Simulation summary

| formula | symmetry | system | method | remark | result | experiment |
|---|---|---|---|---|---|---|
| monoclinic H2Cd2SO6 | C2/c | substitutional zinc on the cadmium site, 1 out of 8 | GGA-PBEsol | doubtful: the cell isn't fully relaxed | calculated maximum gap around the Fermi energy 2.785 eV; calculated energy of the lowest unoccupied state relative to the highest occupied state 2.785 eV | - |
| NiWO4 | P2/c | Hf substituting for W, 1 in 4 | r²SCAN | not the ground state | calculated maximum gap around the Fermi energy 0.647 eV; calculated energy of the lowest unoccupied state relative to the highest occupied state 0.000 eV | NiWO4 (P2/c): optical gap = 3.0 eV (from a Tauc plot that assumes an indirect gap, at room temperature, by optical absorption, on a platelet of compacted powder) |
| orthorhombic Cs2TeOF4 | Cmcm | substitutional bismuth on the tellurium site, 1 out of 4 | DD-r²SCANH | doubtful | calculated maximum gap around the Fermi energy 6.613 eV | - |
| LiAlO2 | I41/amd | Hg substituting for Al, 1 in 10 | HSE06 | - | calculated maximum gap around the Fermi energy 4.254 eV; calculated energy of the lowest unoccupied state relative to the highest occupied state 1.419 eV; total spin magnetic moment of the cell 1 μ_B; maximum spin magnetic moment on a single atom 0.233 μ_B | - |
| V2OF4 | P-1 | - | HSE06 | - | calculated maximum gap around the Fermi energy 2.743 eV; calculated energy of the lowest unoccupied state relative to the highest occupied state 2.743 eV | - |
| Hg2Zn5Te7 | Cm | Al substituting for Zn (site 3 of 5), 10% Al | HSE06 | - | calculated maximum gap around the Fermi energy 1.106 eV; calculated energy of the lowest unoccupied state relative to the highest occupied state 0.000 eV | - |
| chalcopyrite CdSnP2 | I-42d | substitutional molybdenum on the cadmium site, 1 out of 8 | HSE06 | - | calculated maximum gap around the Fermi energy 0.697 eV; calculated energy of the lowest unoccupied state relative to the highest occupied state 0.697 eV | undoped CdSnP2 (I-42d): band gap = 1.23 eV (77 K, direct, A transition, photoluminescence) |
| monoclinic Be2Cd2Zn3S7 | Cm | substitutional indium on the cadmium site (site 2 of 2), 1 out of 6 | B3PW91 | - | calculated maximum gap around the Fermi energy 1.875 eV; calculated energy of the lowest unoccupied state relative to the highest occupied state 0.941 eV; total spin magnetic moment of the cell 0.992 μ_B; maximum spin magnetic moment on a single atom 0.290 μ_B | - |